Computed values

- ZnIn6SiN8 (space group P3m1): GGA-PBE density 6.412 g/cm^3, mean NN distance 1.991 angstrom, lattice parameter along the a axis 6.919 angstrom, unit-cell parameter c 5.588 angstrom, ⟨d⟩ from the Si site to its 4 NNs 1.803 angstrom
- AuAl (space group R-3m): r²SCAN density 11.07 g/cm^3, mean NN distance 2.698 angstrom, lattice parameter along the a axis 3.098 angstrom, unit-cell parameter c 12.12 angstrom, minimum distance from Au to any other atom 2.698 angstrom [experiment: AuAl (distorted MnP (B31) type, P21/m): density 11 g/cm³ (X-ray density, Guinier X-ray diffraction)]
- MoAl2 (space group #139): GGA-PBEsol density 5.496 g/cm^3, mean NN distance 2.671 angstrom, lattice parameter along the a axis 3.217 angstrom, unit-cell parameter c 8.753 angstrom, ⟨d⟩ from the Mo site to its 14 NNs 2.871 angstrom
- SrCa2Ni3O6 (space group #65): GGA-PBE density 5.021 g/cm^3, mean NN distance 2.059 angstrom, lattice parameter along the a axis 5.391 angstrom, unit-cell edge length b 16.17 angstrom, unit-cell parameter c 3.337 angstrom, ⟨d⟩ from the Ni site to its 4 NNs 1.907 angstrom
- BaGa2O4 (space group Cc): GGA-PBEsol density 5.147 g/cm^3, mean NN distance 1.960 angstrom, lattice parameter along the a axis 5.345 angstrom, unit-cell edge length b 9.297 angstrom, unit-cell parameter c 8.850 angstrom, interaxial angle β in the conventional cell 90.03 degrees
- Rb2AuInI6 (space group #123): GGA-PBE density 4.846 g/cm^3, mean NN distance 3.173 angstrom, lattice parameter along the a axis 5.949 angstrom, unit-cell parameter c 12.05 angstrom, ⟨d⟩ from the Rb site to its 12 NNs 4.233 angstrom
- NbMo3N4 (space group #187), P-6m2 chemical order, 6% hetero-pairs: r²SCAN density 8.886 g/cm^3, mean NN distance 2.186 angstrom, lattice parameter along the a axis 2.871 angstrom, unit-cell parameter c 22.86 angstrom
- AlCu (space group #187): DFT-LDA density 5.867 g/cm^3, mean NN distance 2.534 angstrom, lattice parameter along the a axis 2.731 angstrom, unit-cell parameter c 3.968 angstrom, ⟨d⟩ from the Al site to its 12 NNs 2.632 angstrom [experiment: AlCu (body-centered orthorhombic): density 5.13 g/cm³]
- NaIn3 (space group #221): GGA-PBEsol density 6.165 g/cm^3, mean NN distance 3.271 angstrom, lattice parameter along the a axis 4.626 angstrom, ⟨d⟩ from the In site to its 12 NNs 3.271 angstrom
- HfPtS2Se2 (space group P3m1): PBE+D3(BJ) density 7.520 g/cm^3, mean NN distance 2.526 angstrom, lattice parameter along the a axis 3.657 angstrom, unit-cell parameter c 11.35 angstrom, ⟨d⟩ from the Hf site to its 6 NNs 2.549 angstrom
- KScN2I2 (space group #127): GGA-PBEsol density 3.415 g/cm^3, mean NN distance 2.306 angstrom, lattice parameter along the a axis 8.245 angstrom, unit-cell parameter c 5.235 angstrom, ⟨d⟩ from the K site to its 2 NNs 3.481 angstrom
- W3Co3Ge2Si (space group #174): GGA-PBEsol density 12.91 g/cm^3, mean NN distance 2.372 angstrom, lattice parameter along the a axis 6.025 angstrom, unit-cell parameter c 3.688 angstrom, ⟨d⟩ from the W site to its 15 NNs 2.816 angstrom
- Hg5S3Se2 (space group #160): GGA-PBEsol density 7.763 g/cm^3, mean NN distance 2.571 angstrom, lattice parameter along the a axis 4.233 angstrom, unit-cell parameter c 51.98 angstrom, ⟨d⟩ from the Hg site to its 4 NNs 2.596 angstrom
- cubic perovskite MgSnO3: GGA-PBEsol density 4.997 g/cm^3, mean NN distance 2.160 angstrom, lattice parameter along the a axis 3.989 angstrom, ⟨d⟩ from the Mg site to its 12 NNs 2.821 angstrom
- Ca3ZnO4 (space group #123): GGA-PBEsol density 4.097 g/cm^3, mean NN distance 2.213 angstrom, lattice parameter along the a axis 3.318 angstrom, unit-cell parameter c 9.192 angstrom, ⟨d⟩ from the Zn site to its 6 NNs 2.283 angstrom
- rock-salt YSb: GGA-PBEsol density 6.110 g/cm^3, mean NN distance 3.059 angstrom, lattice parameter along the a axis 6.118 angstrom, ⟨d⟩ from the Y site to its 6 NNs 3.059 angstrom [experiment: density 5.97 g/cm³ (cubic), a = 6.165 Å (diffraction)]
- HfSi2N4 (space group P21/m): GGA-PBEsol density 5.632 g/cm^3, mean NN distance 1.779 angstrom, lattice parameter along the a axis 7.848 angstrom, unit-cell edge length b 3.052 angstrom, unit-cell parameter c 7.906 angstrom, interaxial angle β in the conventional cell 115.1 degrees
- hcp Zn: GGA-PBE density 7.223 g/cm^3, mean NN distance 2.688 angstrom, lattice parameter along the a axis 2.688 angstrom, unit-cell parameter c 4.804 angstrom, ⟨d⟩ from the Zn site to its 12 NNs 2.774 angstrom [experiment: density 7.1 g/cm³ (hcp, 298 K), a = 2.665, c = 4.947 Å (293 K)]
- B2 AuZn (space group Pm-3m): GGA-PBE density 13.48 g/cm^3, mean NN distance 2.759 angstrom, lattice parameter along the a axis 3.186 angstrom, ⟨d⟩ from the Au site to its 8 NNs 2.759 angstrom [experiment: a = 3.146 Å (B2 (CsCl type))]
- Y2InGaS6 (space group #187): r²SCAN density 3.880 g/cm^3, mean NN distance 2.531 angstrom, lattice parameter along the a axis 4.226 angstrom, unit-cell parameter c 15.35 angstrom, ⟨d⟩ from the Y site to its 6 NNs 2.773 angstrom
- CrSbI (space group #187): rev-vdW-DF2 density 5.803 g/cm^3, mean NN distance 2.784 angstrom, lattice parameter along the a axis 3.885 angstrom, unit-cell parameter c 13.16 angstrom, ⟨d⟩ from the Cr site to its 6 NNs 2.784 angstrom
- NbAg (space group Cmmm): GGA-PBEsol density 9.860 g/cm^3, mean NN distance 2.701 angstrom, ⟨d⟩ from the Nb site to its 14 NNs 2.992 angstrom
- B2 YZn (space group #221): GGA-PBEsol density 5.868 g/cm^3, mean NN distance 3.049 angstrom, lattice parameter along the a axis 3.521 angstrom, ⟨d⟩ from the Y site to its 8 NNs 3.049 angstrom [experiment: a = 3.577 Å]
- MgGa2Sb2 (space group R-3m): GGA-PBE density 5.019 g/cm^3, mean NN distance 2.710 angstrom, lattice parameter along the a axis 4.271 angstrom, unit-cell parameter c 25.58 angstrom, ⟨d⟩ from the Sb site to its 6 NNs 2.903 angstrom